First-principles data

We ran MACE-MPA-0 (machine-learned potential) on Co<sub>7</sub>GeSi (P3m1, #156) and found that its elastic stiffness coefficient c<sub>44</sub> is 50.81 GPa.
We ran PET-MAD-S 1.6 (machine-learned potential) on MgZn<sub>4</sub>Se<sub>2</sub>Te<sub>3</sub> (I-4m2, #119) and found that its elastic stiffness coefficient c<sub>44</sub> is 32.17 GPa, its Poisson's ratio (Hill) is 0.293, its longitudinal sound velocity v<sub>l</sub> (polycrystalline) is 3.987 km/s, its polycrystalline transverse sound velocity is 2.157 km/s and its Debye temperature derived from elastic moduli is 239.2 K.
We ran MACE-MPA-0 (machine-learned potential) on copper cadmium tin oxide (Cu<sub>2</sub>CdSnO<sub>4</sub>) (P-3m1, #164) and found that its elastic stiffness coefficient c<sub>44</sub> is 11.66 GPa, its Poisson's ratio (Hill) is 0.384, its longitudinal sound velocity v<sub>l</sub> (polycrystalline) is 4.761 km/s, its polycrystalline transverse sound velocity is 2.070 km/s and its Debye temperature derived from elastic moduli is 282.3 K.
We ran DFT-PBE on zinc silicon nitride (P-6m2, #187) and found that its elastic stiffness coefficient c<sub>44</sub> is 110.5 GPa.
We ran PET-OMAD-S (machine-learned potential) on titanium niobium nitride (TiNb<sub>2</sub>N<sub>3</sub>) (P-3m1, #164) and found that its elastic stiffness coefficient c<sub>44</sub> is 188.7 GPa, its Poisson's ratio (Hill) is 0.297, its longitudinal sound velocity v<sub>l</sub> (polycrystalline) is 7.883 km/s, its polycrystalline transverse sound velocity is 4.238 km/s and its Debye temperature derived from elastic moduli is 651.6 K.
We ran MACE-MPA-0+D3(BJ) (machine-learned potential) on As<sub>2</sub>Si<sub>3</sub>O<sub>9</sub> (P6<sub>3</sub>/m, #176) and found that its elastic stiffness coefficient c<sub>44</sub> is 20.01 GPa and its Poisson's ratio (Hill) is 0.185.
When intermetallic Pt<sub>2</sub>GaAl<sub>2</sub> (P3m1, #156) is calculated with PET-OMat-S (machine-learned potential), the elastic stiffness coefficient c<sub>44</sub> is 66.30 GPa.
Measurements on HfN (Fm-3m) find a C44 of 150 GPa (295 K, neutron scattering), a Poisson's ratio of 0.25 (cubic) and a Debye temperature of 291 K (NaCl type, 298 K, diffraction, X-ray Debye-Waller factors). We ran DFT-PBE on rock-salt hafnium nitride (Fm-3m, #225) and found that its elastic stiffness coefficient c<sub>44</sub> is 126.1 GPa, its Poisson's ratio (Hill) is 0.249, its longitudinal sound velocity v<sub>l</sub> (polycrystalline) is 5.934 km/s, its polycrystalline transverse sound velocity is 3.431 km/s and its Debye temperature derived from elastic moduli is 501.3 K.
When Co3PtSi4 (R3) is calculated with GFN1-xTB (tight binding), the elastic stiffness coefficient c<sub>44</sub> is 57.67 GPa, the Poisson's ratio (Hill) is 0.345, the longitudinal sound velocity v<sub>l</sub> (polycrystalline) is 5.172 km/s, the polycrystalline transverse sound velocity is 2.513 km/s and the Debye temperature derived from elastic moduli is 361.6 K.
We ran DFT (r2SCAN) on Hg3SSeTe (P3m1) and found that its elastic stiffness coefficient c<sub>44</sub> is 11.49 GPa, its Poisson's ratio (Hill) is 0.369, its longitudinal sound velocity v<sub>l</sub> (polycrystalline) is 2.917 km/s, its polycrystalline transverse sound velocity is 1.327 km/s and its Debye temperature derived from elastic moduli is 143.0 K.
When Mg3CdZn2S6 (P3m1) is calculated with PET-OMat-S (machine-learned potential), the elastic stiffness coefficient c<sub>44</sub> is 18.69 GPa, the Poisson's ratio (Hill) is 0.331, the longitudinal sound velocity v<sub>l</sub> (polycrystalline) is 5.296 km/s, the polycrystalline transverse sound velocity is 2.664 km/s and the Debye temperature derived from elastic moduli is 314.5 K.
We ran rigid-ion Morse (force field) on ZnSnO3 (R32) and found that its elastic stiffness coefficient c<sub>44</sub> is 74.48 GPa, its Poisson's ratio (Hill) is 0.296, its longitudinal sound velocity v<sub>l</sub> (polycrystalline) is 6.138 km/s, its polycrystalline transverse sound velocity is 3.305 km/s and its Debye temperature derived from elastic moduli is 491.9 K.